DFT results

Ga2NiPd in #123; r2SCAN; V/N 13.2 Å3/atom
Na2SrOsO6 in Fm-3m; HSE06; V/N 15.3 Å3/atom
SSe2Sr3 in #164; r2SCAN; V/N 29.7 Å3/atom
MgZnTh2N4 in Pmm2; r2SCAN; V/N 15.7 Å3/atom
Ba2O6SnTi in #225; HSE06; V/N 13.3 Å3/atom
Ca2In2S5 in #164; r2SCAN+D3(BJ); V/N 24.9 Å3/atom
Pd4Pt2Ge3 in Amm2; HISS; V/N 14.9 Å3/atom
Mo5Ti in #10; r2SCAN+SOC; V/N 15.6 Å3/atom
Ga2PSb in R3m, -2.4% biaxial strain in the (0001) plane; r2SCAN; V/N 23.5 Å3/atom
CaMgAsN3 in P21; PBEsol; V/N 13.4 Å3/atom
AlLiO6Pb2 in #146; AM05; V/N 11.7 Å3/atom
BiKNa2 in #225; PET-OMat-S (machine-learned potential); V/N 31.8 Å3/atom
AsGaIn3PSb2 in #8; r2SCAN; V/N 29.4 Å3/atom
tin(IV) oxide in #87; PBEsol; V/N 15.2 Å3/atom; vs experiment: SnO2 (P42/mnm): volume = 11.92 Å³/atom (diffraction)
Hf3Au in Pm-3n; PET-OMat-S (machine-learned potential); V/N 20.5 Å3/atom
ordered Mg0.5Hg0.5S in #166; r2SCAN; V/N 24.1 Å3/atom
AlB4N5 in #160; PBEsol; V/N 6.7 Å3/atom
H2HfSe in #166, -3% equibiaxial strain in (0001); r2SCAN+rVV10; V/N 12.1 Å3/atom
KScO2 in R3m; r2SCAN; V/N 13.8 Å3/atom
AlBa in #74; N12; V/N 30.8 Å3/atom
AsLaSSr in #160; PBEsol; V/N 27.9 Å3/atom
Br4InK3 in #139, +2.4% equibiaxial strain in (001); r2SCAN; V/N 37.7 Å3/atom
calcium fluosilicate in #225; r2SCAN; V/N 15.2 Å3/atom
GeSi4Sn in #119, -1.5% equibiaxial strain in (001); r2SCAN; V/N 22.2 Å3/atom
MgZr in P4/nmm; r2SCAN; V/N 23.0 Å3/atom
BrCl2La in #166; r2SCAN+D3(BJ); V/N 27.8 Å3/atom
ordered Si0.5Ge0.5 in #156; PBEsol; V/N 21.2 Å3/atom
CaGaN3Sr2 in #123; PET-OMat-S (machine-learned potential); V/N 18.7 Å3/atom
I6MgV2 in #12; HSE06+D3(BJ); V/N 30.9 Å3/atom
Ga2Al3P2Sb3 in R3m, at 3 GPa; PET-OMAD-S (machine-learned potential); V/N 24.0 Å3/atom
Au2CdGeTe4 in I-4; SevenNet-l3i5 (machine-learned potential); V/N 32.8 Å3/atom
CFLaN2 in #63; PET-MAD-S 1.6 (machine-learned potential); V/N 13.4 Å3/atom